First-principles data

DFT-PBEsol run on Fr4CuBr3 in Cmmm, No. 65 finished: calculated band gap = 2.10 eV
PET-OMat-S (machine-learned potential) run on kyanite (Al2SiO5), +3% strain along [010], no Poisson relaxation finished: energy relative to the unstrained cell = 8.760 meV/atom, uniaxial stress, positive in tension = 9.583 GPa
DFT-HSE06 run on Mg2AuInS4 in I-42m, No. 121, (001) plane strained biaxially by +3% finished: calculated smallest direct gap = 2.208 eV, energy relative to the unstrained cell = 6.956 meV/atom, mean in-plane stress, positive in tension = 1.590 GPa
DFT-PBEsol run on CuCr2Se4 in Fd-3m, No. 227 finished: volume = 19.1 Å³/atom; vs measured: volume 19.72 Å³/atom (293 K, diffraction)
DFT-r2SCAN run on Pt3AgCu4 in Pmm2, No. 25 finished: lattice constant a = 2.721 Å, lattice constant b = 7.536 Å, lattice constant c = 5.370 Å, density = 14.28 g/cm³, mean distance to the nearest neighbour = 2.573 Å, shortest distance from Cu to its first shell of neighbours = 2.554 Å
r2SCAN+SOC run on magnesium telluride in P4_2/mnm, No. 136, -1% axial strain in the [100] direction finished: energy relative to the unstrained cell = -0.106 meV/atom, uniaxial stress, positive in tension = 0.051 GPa
PBEsol+SOC run on TiRuNi3Co3 in Amm2, No. 38 finished: density of states within about 0.2 eV of the Fermi level = 1.326 states/eV per atom, largest spin moment on one atom = 1.499 μB, largest orbital moment on one atom, in size = 0.092 μB
DFT-HSE06 run on BaCaPb4 in Pnma finished: density of states within about 0.4 eV of the Fermi level = 0.409 states/eV per atom
DFT-HSE06 run on CaLaNi4As4 in P4/mmm finished: volume = 16.6 Å³/atom
HISS run on Mg7CuO8 in P4/mmm, No. 123 finished: largest spin moment on one atom = 0.812 μB
DFT-r2SCAN run on bismuth orthoniobate in Cmc2_1, No. 36, -1% axial strain in the [010] direction finished: lattice constant a = 3.922 Å, lattice constant b = 14.94 Å, lattice constant c = 5.638 Å, density = 7.356 g/cm³, mean distance to the nearest neighbour = 2.011 Å, shortest distance from Nb to its first shell of neighbours = 1.852 Å; vs measured: unstrained BiNbO4 (phase not stated): density 7.297 g/cm³ (from XRD lattice parameters)
DFT-r2SCAN run on Sc4Zr2Al2SiC in I4/mmm, No. 139 finished: lattice constant a = 6.636 Å, lattice constant c = 9.536 Å, density = 3.609 g/cm³, mean distance to the nearest neighbour = 2.468 Å, shortest distance from Sc to its first shell of neighbours = 2.211 Å, longest distance from Sc to its first shell of neighbours = 2.482 Å
PBEsol+U run on CsCrSb2S7 in C2, No. 5, ferromagnetic alignment finished: volume = 29.6 Å³/atom
DFT-PBEsol run on CuAlS2 in Pmn21 finished: shear modulus (Hill average) = 31.41 GPa, Young's modulus (Hill average) = 83.63 GPa, Poisson's ratio (Hill average) = 0.331, longitudinal speed of sound in a polycrystal = 5.941 km/s, transverse speed of sound in a polycrystal = 2.983 km/s
DFT-PBEsol run on Sc2MnAuC in P4/mmm, No. 123 (remark: not the ground state) finished: transverse speed of sound in a polycrystal = 3.053 km/s, elastic Debye temperature = 404.4 K
vdW-DF-cx run on Ti4Ru5Al in P4/mmm, No. 123, +2.4% axial strain in the [100] direction finished: density of states within about 0.2 eV of the Fermi level = 0.259 states/eV per atom
optB88-vdW run on nickel digermanide in Cmce, No. 64, (010) plane strained biaxially by -2% finished: density of states within about 0.4 eV of the Fermi level = 0.360 states/eV per atom
SevenNet-0+D3(BJ) (machine-learned potential) run on YGaO3 in Imma, No. 74 finished: lowest optical phonon at the zone centre (negative if imaginary) = -63.87 cm⁻¹
DFT-PBEsol run on CdYPd5AsP in P4mm, No. 99 finished: volume = 16.3 Å³/atom
DFT (LDA) run on H2InCl5 in P1, No. 1 finished: calculated smallest direct gap = 3.388 eV
DFT-HSE06 run on VWMoPd in P4mm, No. 99, P4mm configuration, 29% heteroatomic pairs finished: density of states within about 0.4 eV of the Fermi level = 0.484 states/eV per atom
BLYP run on NaCaIrH6 in P4/nmm, No. 129 finished: calculated smallest direct gap = 3.471 eV
r2SCAN+D3(BJ) run on C8H16N2O8S2 in P-1, No. 2, at 4 GPa finished: volume = 7.8 Å³/atom; vs measured: C8H16N2O8S2 (P-1) at ambient pressure: volume 9.32 Å³/atom (295 K, diffraction)
DFT-HSE06 run on MnNi5Al in P4/mmm (remark: not the ground state; doubtful: it relaxed to a cell whose proportions differ from the given one's by over 8%) finished: net magnetic moment = 0.24 μB/atom